Computed values

1. tetragonal Cr$_2$B: RPA@r2SCAN enthalpy of formation -0.37 eV atom⁻¹
2. tetragonal Ru$_3$WTa$_4$ (P4/mmm): r²SCAN enthalpy of formation -0.33 eV atom⁻¹
3. tetragonal Pt$_4$Fe$_2$WMo (P4/mmm), SL with (m, n) = (1, 1): mBEEF enthalpy of formation -0.39 eV atom⁻¹
4. tetragonal Ga$_4$Co$_3$Mn (P4/mmm): BEEF-vdW enthalpy of formation -0.22 eV atom⁻¹
5. hexagonal TiHfS$_4$ (P$\bar{6}$m2), SL with (m, n) = (1, 1): LDA (remark: doubtful: it includes the strain energy of another functional's geometry) enthalpy of formation -1.37 eV atom⁻¹
6. trigonal BiIn$_2$Au$_2$ (P$\bar{3}$m1): r²SCAN enthalpy of formation -0.15 eV atom⁻¹
7. Mn4FeCoNi2 (Pmmm), 1 + 1 superlattice: r²SCAN (remark: doubtful: it includes the strain energy of another functional's geometry) enthalpy of formation 0.30 eV atom⁻¹
8. orthorhombic AuHgCuLa (Amm2), SL with (m, n) = (1, 1): r²SCAN enthalpy of formation -0.43 eV atom⁻¹
9. TiCo2AsP (P3m1), 1:1 superlattice: mBEEF (remark: doubtful: it includes the strain energy of another functional's geometry) enthalpy of formation -0.61 eV atom⁻¹
10. orthorhombic PtCo$_4$Fe (Amm2): r²SCAN (remark: doubtful: it includes the strain energy of another functional's geometry) enthalpy of formation -0.08 eV atom⁻¹
11. orthorhombic Sn$_6$TeSe (Pmm2), SL with (m, n) = (2, 2): SevenNet-0 (machine-learned potential) enthalpy of formation -0.17 eV atom⁻¹
12. hexagonal Ga$_2$Pu (P6/mmm): r²SCAN enthalpy of formation -0.59 eV atom⁻¹ [experiment: formation enthalpy -189.9 kJ/mol (solution calorimetry)]
13. TiMnCoGa (F-43m): r²SCAN (remark: doubtful: it includes the strain energy of another functional's geometry) enthalpy of formation -0.27 eV atom⁻¹
14. Mg4CdZnTi2 (P4/mmm, tetragonal), 2:2 superlattice: GGA-PBEsol enthalpy of formation 0.04 eV atom⁻¹
15. orthorhombic Zn$_2$Ni$_2$SrBaGe$_4$ (C222): r2SCAN+rVV10 enthalpy of formation -0.43 eV atom⁻¹
16. tetragonal Sn$_2$ZnMgSb$_4$ (I$\bar{4}$), SL with (m, n) = (3, 3): SevenNet-0 (machine-learned potential) enthalpy of formation -0.10 eV atom⁻¹
17. tetragonal Pd$_3$Sc$_2$Sm (P4/mmm): MACE-MPA-0 (machine-learned potential) enthalpy of formation -0.86 eV atom⁻¹
18. tetragonal Sn$_2$AuAgPd$_4$ (P4/nmm), SL with (m, n) = (2, 2): GGA-PBEsol enthalpy of formation -0.41 eV atom⁻¹
19. Fr2ZnCdAs2 (P-6m2), 2 + 2 superlattice: PET-MAD-S 1.6 (machine-learned potential) enthalpy of formation -0.48 eV atom⁻¹
20. tetragonal Zr$_2$Hf$_2$C (P4/mmm), SL with (m, n) = (1, 1): vdW-DF-cx (remark: doubtful: it includes the strain energy of another functional's geometry) enthalpy of formation -0.29 eV atom⁻¹
21. Ba2AlGaSn2H2 (P3m1), 1 + 1 superlattice: HSE enthalpy of formation -0.58 eV atom⁻¹
22. D022 Al$_3$Ti: HSE (remark: doubtful: it includes the strain energy of another functional's geometry) enthalpy of formation -0.44 eV atom⁻¹ [experiment: formation enthalpy -145.2 kJ/mol (from fcc Al and alpha-Ti)]
23. Sr2Au3Al4As (P-4m2): PET-OMat-S (machine-learned potential) enthalpy of formation -0.62 eV atom⁻¹
24. hexagonal SnInAu$_2$ (P$\bar{6}$m2), SL with (m, n) = (3, 3): PET-OMAD-S (machine-learned potential) enthalpy of formation -0.22 eV atom⁻¹